According to r²SCAN+SOC, wurtzite CdSe [P63mc] has a V/N of 28.8 Å³ per atom. In experiments on it, the volume is 28.05 Å³/atom (diffraction). According to DFT (PBE), Ruddlesden–Popper K2La2Ti3O10 (-0.8% isotropic strain within the (110) plane) has a V/N of 13.3 Å³ per atom. At the DFT (PBEsol) level, rutile (TiO2) (uniaxially strained by -1% along [100]) shows a V/N of 10.3 Å³ per atom. Experiment gives unstrained TiO2 (P42/mnm) a volume of 10.40 Å³/atom (diffraction). At the DFT (PBE) level, SrC2N2S2 [C2/c] (uniaxially strained by -1.6% along [010]) shows a V/N of 19.9 Å³ per atom. When unstrained SrC2N2S2 (C2/c) is measured, the volume is 19.12 Å³/atom (diffraction). According to Tersoff (force field), GeSi5 [Imm2] has a V/N of 20.4 Å³ per atom. At the WC level, Pt2PdNiGe4 [Pm] shows a V/N of 15.6 Å³ per atom. According to DFT (PBE), NaPSe2 [C2/m] has a V/N of 28.2 Å³ per atom. At the PET-OMat-S (machine-learned potential) level, ordered ZnSe0.5S0.5 [P3m1] (uniaxially strained by +2% along [11-20]) shows a V/N of 22.1 Å³ per atom. At the CHGNet 0.3.0 (machine-learned potential) level, MnCoP [Pnma] shows a V/N of 11.2 Å³ per atom. Measurements on it find a volume of 11.64 Å³/atom (diffraction). According to SevenNet-l3i5 (machine-learned potential), Ga2Al2GeO8 [Cm] (uniaxially strained by -1% along [001]) has a V/N of 10.7 Å³ per atom. At the PET-OMAD-S (machine-learned potential) level, ordered Ge0.75Sn0.25 [P-4m2] shows a V/N of 25.6 Å³ per atom. According to DFT (PBE), zincblende GeC [F-43m] has a V/N of 12.2 Å³ per atom. At the PET-OMat-S (machine-learned potential) level, Co3N [P6322] shows a V/N of 9.6 Å³ per atom. According to DFT (r2SCAN), CV2 [P-3m1] has a V/N of 10.8 Å³ per atom. As measured, CV2 (Pbcn) has a volume of 10.99 Å³/atom (diffraction). At the DFT (LDA) level, ordered Sn0.75Si0.25 [R3m] shows a V/N of 29.3 Å³ per atom. According to GFN1-xTB (tight binding), CSi2 [P3m1] has a V/N of 14.3 Å³ per atom. According to DFT (PBEsol), KI [Cmcm] has a V/N of 40.4 Å³ per atom. In the lab, KI (Fm-3m) shows a volume of 44.09 Å³/atom (diffraction). According to PET-OMat-S (machine-learned potential), PtGa4 [Fmmm] (remark: doubtful: it relaxed to a cell whose proportions differ from the given one's by over 8%) has a V/N of 19.6 Å³ per atom. According to DFT (PBEsol), LuAlTa2O8 [P2] has a V/N of 11.2 Å³ per atom. At the MACE-MPA-0 (machine-learned potential) level, MgB2TiO6 [R-3] shows a V/N of 9.4 Å³ per atom. According to DFT (PBE), HfNbN2 [P4/mmm] has a V/N of 11.2 Å³ per atom. According to DFT (PBEsol), bcc Nb has a V/N of 17.5 Å³ per atom. Experimentally, it has a volume of 18.07 Å³/atom (diffraction). According to DFT (r2SCAN), Ti3W3Ir2 [Pmm2] (-1.2% isotropic strain within the (001) plane) has a V/N of 15.2 Å³ per atom. At the DFT (PBEsol) level, Gd2TiAlO6 [Fm-3m] shows a V/N of 10.8 Å³ per atom.